WSc₂N₄ (P2₁/c, no. 14)
functional: DFT (r2SCAN)
magnetic moment per atom: 0.00 μ_B/atom

LaAl4Si3 (C2/m)
functional: DFT (r2SCAN)
volume per atom: 20.7 Å3/atom

MnFe2 (Cmcm)
functional: DFT (r2SCAN)
computed band-gap energy: 0.00 eV

MoSr₂O₄ (Cmce, no. 64)
functional: r2SCAN+U
max. atomic moment: 1.01 Bohr magnetons
magnetisation μ0M: 0.00 T
energy gain of the FM state over the most stable alternative spin configuration: -84 meV per magnetic atom

Y6CrGe (Pmmn)
functional: DFT (r2SCAN)
volume per atom: 29.2 Å3/atom

HfUGd₂O₈ (R-3m, no. 166)
functional: DFT (r2SCAN)
remark: the magnetic order is undecided
max. atomic moment: 6.83 Bohr magnetons
magnetisation μ0M: 0.00 T
energy gain of the FM state over the most stable alternative spin configuration: -0.9 meV per magnetic atom

MgTeO₃ (magnesium tellurite) (R-3, no. 148)
functional: hybrid DFT (HSE06)
computed smallest direct band-gap energy Eg,dir: 4.96 eV

NaLaMgWO6 (P21)
functional: DFT (r2SCAN)
formation energy: -2.91 eV atom⁻¹

Ge₂Se₅ (C2/c, no. 15)
functional: r2SCAN+rVV10
magnetic moment per atom: 0.00 μ_B/atom

chalcopyrite magnesium silicon arsenide(103) slab (I-42d, no. 122)
functional: DFT (r2SCAN)
surface energy per unit area: 0.86 J m⁻²

Zn₃Ag₂O₄ (Pmmm, no. 47)
functional: DFT (r2SCAN)
max. atomic moment: 0.38 Bohr magnetons
magnetisation μ0M: 0.00 T
absolute value of the spin polarization at EF: 0.00 %
energy gain of the FM state over the most stable alternative spin configuration: -24 meV per magnetic atom

ordered Hg₀.₅Cd₀.₅O (R-3m, no. 166)
functional: r2SCAN+rVV10
magnetic moment per atom: 0.00 μ_B/atom

NdTlTe₂ (R-3m, no. 166)
functional: r2SCAN+rVV10
shear modulus: 20 GPa
Young's modulus: 51 GPa

MnYSr₂O₅ (Cmcm, no. 63)
functional: r2SCAN+U
formation energy: -2.93 eV atom⁻¹

NbZrO₃N (P2₁, no. 4)
functional: a learned potential, at 300 K with vibrations, on a structure that the potential relaxed and DFT didn't
V(300 K) from an ML potential including phonons: 10.91 Å3/atom

Zn₃Ag₂SiAs₄ (Pmma, no. 51)
functional: r2SCAN+rVV10
formation energy: -0.12 eV atom⁻¹

PdSc₃H₄ (P4/mmm, no. 123)
functional: DFT (r2SCAN)
magnetic moment per atom: 0.00 μ_B/atom

ReSi₁₈N₃₀H₁₁ (P1, no. 1)
functional: hybrid DFT (HSE06)
computed smallest direct band-gap energy Eg,dir: 3.84 eV

VTiTe₂ (P6₃/mmc, no. 194)
functional: r2SCAN+rVV10
stabilization energy of the lowest collinear or noncollinear state relative to the ferromagnet: 93 meV per magnetic atom

Bi₂SO₅ (P-1, no. 2)
functional: r2SCAN+rVV10
formation energy: -1.46 eV atom⁻¹

NiLa₂O₄ (I4/mmm, no. 139)
functional: DFT (r2SCAN)
max. atomic moment: 1.50 Bohr magnetons
magnetisation μ0M: 0.00 T
energy gain of the FM state over the most stable alternative spin configuration: -208 meV per magnetic atom
measured: NiLa2O4 (P42/ncm): ordered moment = 1.7 μB (for Ni, roughly)

TiGeF₆ (R3, no. 146)
functional: hybrid DFT (HSE06)
computed smallest direct band-gap energy Eg,dir: 5.08 eV

Hf₂AlO₃ (P6₃/mmc, no. 194)
functional: DFT (r2SCAN)
computed band-gap energy: 0.00 eV

Al₂NiGeO₆ (R3, no. 146)
functional: r2SCAN+U
mass density: 5.19 g/cc
energy relative to competing phases: 42 meV per atom